1. GaS (space group P6_3mc), two-dimensional (2D) nanosheet, 2-layer-thick film: PBE+D3(BJ) average nearest-neighbor distance 2.342 angstrom, thickness d from the bottommost to the topmost atom 12.32 angstrom, average interlayer distance d 7.692 angstrom
2. ordered Zn0.25Cd0.75O (space group P-43m): DFT-PBE length of lattice vector a 4.994 angstrom, ρ 6.221 g/cm3, average nearest-neighbor distance 2.089 angstrom, avg. distance from Cd to its 4 NNs 2.217 angstrom
3. Ta3Nb2VN6 (space group P3), neutral N vacancy defect (next to 1 Nb, 3 Ta and 1 V), 36-site supercell, all Δμ = 0 relative to the elemental phases: DFT-PBE formation energy 2.97 eV
4. ordered Sn0.125Si0.875C (space group Pm), neutral Si vacancy defect (site 5 of 7), 32-site supercell, all Δμ = 0 relative to the elemental phases: PBE+D3(BJ) (remark: doubtful: it includes the strain energy of another functional's geometry) formation energy 6.55 eV
5. NiSi2 (space group Fm-3m), (110) surface plane, 9.6 Å thick: DFT-PBE average nearest-neighbor distance 2.323 angstrom, extent of the slab's atomic coordinates along the surface normal 7.775 angstrom, shortest interatomic distance 2.283 angstrom
6. ScAgP2S6 (space group P-31c), two-dimensional (2D) nanosheet, layer count 1: PBE+D3(BJ) cleavage energy 0.33 J/m2
7. oP10-FeB4, (001) surface plane, 9.0 Å thick: DFT (LDA) (remark: doubtful) calculated VBM–CBM gap 0.00 eV [lab value: bulk FeB4 (Pnnm): band gap = 0 eV (a metal, no gap)]
8. CdI2-type TiTe2, two-dimensional (2D) nanosheet, 5-layer-thick film: r2SCAN+D3(BJ)-ATM+SOC work function 4.89 eV [lab value: TiTe2 (1T-CdI2 type, P-3m1): work function = 5.5 eV ((001) face, very-low-energy electron diffraction)]
9. AlBN2 (space group R3m), (11-20) surface plane, 4.3 Å thick: HSE06@PBE ionization potential 5.73 eV
10. ordered Sn0.5Ge0.5O2 (space group Pnc2), neutral O vacancy defect (next to 2 Ge and 1 Sn), supercell of 24 atoms: DFT-PBEsol avg. 1NN radial relaxation around the defect (+ outward, − inward) -0.038 angstrom, maximum host-atom displacement 0.257 angstrom
11. Ta3Nb (space group Fm-3m), neutral Ta-on-Nb antisite, 32-atom cell, Nb-rich: SevenNet-0 (machine-learned potential) formation energy 0.05 eV
12. ordered Ge0.5Si0.5O2 (space group Pmn2_1), neutral Ge vacancy defect, 48-site supercell, all Δμ = 0 relative to the elemental phases: DFT-PBEsol formation energy 11.33 eV